1. Cu2PtSe6 in Pnnm: r²SCAN magnetization M 0.00 μB/atom
2. K4Cu4AlF15 in P-1: r²SCAN max. atomic moment 0.73 Bohr magnetons, net magnetization 0.00 T, energy of the lowest non-ferromagnetic order relative to the ferromagnetic state -46 meV per magnetic atom
3. LiBiSCl2 in Cmcm: r²SCAN theoretical density 4.74 g/cm^3, formation energy with respect to competing phases 43 meV atom⁻¹, cohesive energy (E_coh) 3.14 eV per atom
4. Cu3(PO4)2 in P-1: r²SCAN atomic volume 11.0 Å³ per atom; vs experimental value: volume 10.82 Å³/atom (diffraction)